First-principles data

compound, space group, method, remark, result, experimental value
Ba2H3F, Pmc21, DFT-r2SCAN, -, minimum barium–hydrogen bond distance d_min 2.58 Å; minimum barium–fluorine bond distance d_min 2.71 Å, -
tetragonal YRhGaAl4 intermetallic, "P4/mmm, No. 123", DFT-r2SCAN, -, "resistivity × MFP, worst axis 27.2 ×10⁻¹⁶ Ω m²", -
trigonal SrPtRhO6 (strontium platinum rhodium oxide), "P312, No. 149", r2SCAN + SOC, -, mL(Pt) with spins along the c direction 0.050 μB; mL(Rh) with spins along the c direction 0.078 μB; mL(O) with spins along the c direction 0.014 μB; μ_orb of Pt (spins ∥ [1 −1 0]) 0.077 μB; μ_orb of Rh (spins ∥ [1 −1 0]) 0.085 μB; μ_orb of O (spins ∥ [1 −1 0]) 0.016 μB, -
orthorhombic Fr3KH4 (francium potassium hydride), "Cmmm, No. 65", r2SCAN+rVV10, -, average atomic basin volume of francium from Bader analysis 45.7 Å³; average atomic basin volume of potassium from Bader analysis 25.9 Å³; average atomic basin volume of hydrogen from Bader analysis 20.0 Å³, -
tetragonal SrEu2PdO5 (strontium europium palladium oxide), "P4/mbm, No. 127", DFT-r2SCAN, -, convex hull distance ΔE_hull 50 meV atom⁻¹; atomization energy per atom 5.25 eV per atom; mass density 7.59 g/cm³, -
monoclinic Na2CeUSe4 (sodium cerium uranium selenide), "P2/m, No. 10", r2SCAN+rVV10, -, convex hull distance ΔE_hull 3 meV atom⁻¹; atomization energy per atom 4.68 eV per atom; mass density 5.67 g/cm³; formation enthalpy with spin-orbit coupling -1.736 eV per atom, -
orthorhombic RbKZnPb intermetallic, "Amm2, No. 38", DFT-r2SCAN, -, energy spacing of the two uppermost valence bands 0.50 eV, -
Pb2PaBr8, C2/m, r2SCAN+rVV10, -, mean atomic volume 35.4 Å³/atom, -
orthorhombic HfCoAs (hafnium cobalt arsenide), "Pnma, No. 62", DFT-HSE06, -, calculated band gap in the presence of spin-orbit coupling 0.00 eV, -
triclinic Li3Co9O16 (lithium cobalt oxide), "P1, No. 1", r2SCAN+U, -, mean net atomic charge of Li from Bader analysis 0.90 e; mean net atomic charge of Co from Bader analysis 1.55 e; mean net atomic charge of O from Bader analysis -1.04 e, -
rhombohedral LiMgPd4Sn2 intermetallic, "R-3m, No. 166", DFT-r2SCAN, -, Fermi-level density of states g(EF) in the presence of SOC 0.35 per eV per atom, -
tetragonal EuRh2P2 (europium rhodium phosphide), "I4/mmm, No. 139", DFT-r2SCAN, -, mass density 8.73 g/cm³, -
monoclinic Ba2CuAs2 (barium copper arsenide), "C2/m, No. 12", r2SCAN+rVV10, -, interband absorption onset energy 0.81 eV; fraction of incident sunlight absorbed by an opaque specimen 61 %; visible light transmission (VLT) through a 10 nm film 32 %; energy width ΔE of the hyperbolic window 0.00 eV; average interband contribution to Im(ε) in the 800–2500 nm range 2.8, -
tetragonal Ta3Ir4Al intermetallic, "P4/mmm, No. 123", DFT-r2SCAN, -, B0 286 GPa, -
rhombohedral CdSc3(BO3)4, "R32, No. 155", DFT-HSE06, -, calculated band gap Eg 0.00 eV, -
Ba2Sn2Ge, C2/m, DFT-r2SCAN, -, Fermi-level density of states 0.42 per eV per atom, -
rhombohedral IrSF, "R3m, No. 160", r2SCAN+rVV10, -, cohesive energy per atom with spin-orbit coupling (SOC) 4.56 eV per atom, -
triclinic C11H14AuCl4NOS, "P-1, No. 2", r2SCAN+rVV10 shifted to the HSE06 gap, -, refractive index at 589 nm in a direction 35° from the a axis 1.61; refractive index at 589 nm for light polarized at 43° to b 2.01; refractive index at 589 nm for light polarized at 47° to b 2.08, -
tetragonal Ti3Au4In intermetallic, "P4/mmm, No. 123", DFT-r2SCAN, -, net spin magnetic moment including spin–orbit interaction 3.54 μB per formula unit, -
Mg3Pd6Pt, P21/m, DFT-r2SCAN, -, mean net atomic charge of Mg from Bader analysis 1.60 e; mean net atomic charge of Pd from Bader analysis -0.71 e; mean net atomic charge of Pt from Bader analysis -0.53 e, -
orthorhombic Ho5Ni2In4 intermetallic, "Pbam, No. 55", DFT-r2SCAN, -, electric field gradient Vzz at Ni 5.56 ×10²¹ V/m²; EFG asymmetry (Ni) 0.38; size of the Ni NMR quadrupolar coupling CQ 21.8 MHz; frequency of the uppermost Ni NQR line 11.1 MHz, -
rhombohedral MgZrN2 (magnesium zirconium nitride), "R-3m, No. 166", DFT-r2SCAN, -, conduction-band effective mass 0.39 m_0, -
hexagonal MgCrN2 (magnesium chromium nitride), "P6_3/mmc, No. 194", DFT-r2SCAN, "With all its spins parallel, the crystal lies 33 meV per spin above this order in r2SCAN, which is far less than in the model. So its spins don't follow the model, and none of these values can be relied on", mean Cr spin magnetic moment including the spin polarization it induces 0.55 μB, -
bct Sn, I4/mmm, DFT-r2SCAN, "metallic, and in good metals electrons carry most of the heat", B/G 4.50; vl 3.00 km s⁻¹; transverse acoustic velocity 1.24 km s⁻¹; average acoustic velocity 1.41 km s⁻¹; Debye temperature 139 K; amorphous limit of the lattice thermal conductivity 0.34 W m⁻¹ K⁻¹, "Sn (I41/amd): transverse speed of sound 1.67 km/s (polycrystal, 295 K), Debye temperature 200 K (compiled low-temperature limit); Sn (white, I41/amd): longitudinal speed of sound 3.3 km/s (298 K)"